Calculated properties

When an atomically thin sheet of HfTiS2Se2 (strained +1.6% along both in-plane axes) is calculated with HSE03, the calculated bandgap energy is 0.90 eV.
When BaZrTe3 (P63/mmc) is calculated with PBEsol, the D(E) averaged from about 0.2 eV below to about 0.2 eV above E_F is 0.397 states/eV per atom.
We ran PBE+D3(BJ) on 2H-WSe2 (uniaxially strained by +2% along [1-100]) and found that its average lateral strain is -0.323 %.
When trigonal Ga3P2As (P3m1) is calculated with PET-OMat-S (machine-learned potential), the modulus of rigidity (Hill average) is 45.34 GPa, the Young's modulus E in the Hill approximation is 111.7 GPa, the single-crystal elastic constant C11 is 136.9 GPa, the single-crystal elastic constant C12 is 40.31 GPa, the single-crystal elastic constant C13 is 30.89 GPa and the single-crystal elastic constant C33 is 148.0 GPa.
We ran rev-vdW-DF2 on AlB2-type NbB2 (P6/mmm) (+1% uniaxial strain along [0001]) and found that its D(E) averaged from about 0.2 eV below to about 0.2 eV above E_F is 0.341 states/eV per atom and its avg. Fermi velocity v_F is 8.326 10⁵ m/s.
When orthorhombic HfZrTi2Si8 (C222) is calculated with PET-OMat-S (machine-learned potential), the modulus of rigidity (Hill average) is 90.39 GPa, the Young's modulus E in the Hill approximation is 219.7 GPa, the VRH Poisson's ratio is 0.215, the longitudinal sound velocity v_l (polycrystalline) is 6.854 km/s, the S-wave velocity of the polycrystalline material is 4.129 km/s and the Debye temperature from elastic constants is 546.4 K.
When monoclinic GaAlSb2 (Cm) is calculated with r2SCAN+rVV10, the calculated min. direct gap is 0.660 eV.
When rhombohedral Li2CdZnP2 (R3m) (-4.5% [1-100] uniaxial strain, lateral dimensions fixed) is calculated with PET-OMat-S (machine-learned potential), the strain energy per atom is 13.81 meV per atom and the applied uniaxial stress (σ > 0 for tension) is -5.798 GPa.
When Pb3ZrTi2O9 (Cmmm) (at 2 GPa) is calculated with r2SCAN+rVV10, the harmonic average of the effective mass of holes over crystal directions is 0.485 m_0.
We ran HSEsol on tetragonal NaH2N (P42/ncm) and found that its calculated min. direct gap is 3.872 eV.
We ran PBEsol on ThCu2Si2 (P4/nmm) and found that its bulk modulus is 141 GPa.
We ran HSE06@PBE on KMoTl2F6 (Fm-3m) and found that its maximum local spin moment is 2.456 Bohr magnetons.
When trigonal Ga2AlBAs4 (P3m1) (uniaxially strained by -3% along [1-100]) is calculated with PBE, the volume per atom is 20.9 Å3/atom.
We ran TPSS on delafossite CuTaN2 (R-3m) (remark: doubtful: it includes the strain energy of another functional's geometry) and found that its formation enthalpy is -0.47 eV/atom.
When CdZnSSe (P3m1) is calculated with PBE, the frequency of the lowest Γ-point optical mode (negative values denote imaginary frequencies) is 47.65 cm-1.
We ran LDA on monoclinic Ti2W3Cu (C2) and found that its volume per atom is 14.9 Å3/atom.
When monoclinic Li3Al2Bi2 (C2/m) is calculated with vdW-DF, the volume per atom is 25.6 Å3/atom.
When orthorhombic SrTiO3 (Amm2) (uniaxially strained by -1.5% along [001]) is calculated with rigid-ion Morse (force field) (remark: doubtful), the strain energy per atom is 2.248 meV per atom and the applied uniaxial stress (σ > 0 for tension) is -4.001 GPa.
When orthorhombic InAlPSb (Pmm2) (uniaxially strained by -1% along [001]) is calculated with LDA, the frequency of the lowest Γ-point optical mode (negative values denote imaginary frequencies) is 64.63 cm-1.
We ran PW91 on L12 Fe3Ga (ferromagnetic (111) sheets with alternating magnetization) and found that its D(E) averaged from about 0.4 eV below to about 0.4 eV above E_F is 1.148 states/eV per atom and its maximum local spin moment is 1.663 Bohr magnetons. Experiment gives Fe3Ga (Fm-3m) an ordered moment of 2.18 μB (for Fe, 298 K, site D).
When wurtzite AlP is calculated with PBEsol, the volume per atom is 20.4 Å3/atom.
When hexagonal ScN (P63/mmc) is calculated with HSE06, the calculated bandgap energy is 1.41 eV. As measured, ScN (Fm-3m) has a band gap of 0.9 eV.
When monoclinic Al3PAs2 (Cc) is calculated with PBEsol, the formation enthalpy is -0.48 eV/atom.
When monoclinic In4PAs2Sb (Pm) is calculated with PET-MAD-S 1.6 (machine-learned potential) (remark: without LO-TO splitting), the highest phonon wavenumber at q = 0 (without LO–TO splitting) is 297 cm-1.
We ran SevenNet-l3i5 (machine-learned potential) on NiCoPt6 (P4mm) (remark: not the ground state) and found that its volume per atom is 14.7 Å3/atom.
When C40 CrSi2 (P6222) (uniaxially strained by +3% along [0001]) is calculated with PBEsol, the a-axis length is 4.340 Å, the c-axis length is 6.505 Å, the crystal density is 5.079 g/cc, the mean nearest-neighbor separation is 2.500 Å, the shortest Cr–neighbor distance in the first coordination shell is 2.504 Å and the d_max from Cr to its first coordination shell is 2.509 Å. In experiments on unstrained CrSi2 (C40, P6222), a = 4.42, c = 6.35 Å and the density is 5 g/cm³ (pycnometry).
When hexagonal Nb2NiCo3 (P63/mmc) is calculated with r2SCAN, the formation enthalpy is -0.04 eV/atom.
We ran PBE on hexagonal Nb4C2PS (P-6m2) and found that its a-axis length is 3.303 Å, its c-axis length is 11.64 Å, its crystal density is 6.928 g/cc, its mean nearest-neighbor separation is 2.312 Å, its shortest S–neighbor distance in the first coordination shell is 2.627 Å and its d_max from S to its first coordination shell is 2.627 Å.
When hexagonal TaRuN2 (P-6) is calculated with PBEsol, the D(E) averaged from about 0.4 eV below to about 0.4 eV above E_F is 0.622 states/eV per atom.
When monoclinic In2GaAlO6 (Cm) (uniaxially strained by +2.25% along [010]) is calculated with LDA, the strain energy per atom is 2.993 meV per atom and the applied uniaxial stress (σ > 0 for tension) is 4.154 GPa.
When tetragonal Ca2SrSnF8 (P4mm) is calculated with PBE+D3(BJ), the crystal density is 3.927 g/cc, the mean nearest-neighbor separation is 2.251 Å, the a-axis length is 4.420 Å, the c-axis length is 9.492 Å and the average nearest-neighbor distance at the 5-coordinate Sr site is 2.333 Å.
When rock-salt YS (Fm-3m) is calculated with PBE, the single-crystal elastic constant C44 is 23.88 GPa, the VRH Poisson's ratio is 0.294, the longitudinal sound velocity v_l (polycrystalline) is 5.708 km/s, the S-wave velocity of the polycrystalline material is 3.081 km/s and the Debye temperature from elastic constants is 370.9 K. In the lab, YS (Fm-3m) shows a C44 of 30 GPa, a Poisson's ratio of 0.284 (NaCl type, polycrystal), a longitudinal speed of sound of 5.79 km/s (from the elastic constants, on a single crystal), a transverse speed of sound of 3.18 km/s (from the elastic constants, on a single crystal) and a Debye temperature of 358 K (single crystal, calorimetric, low-temperature specific heat).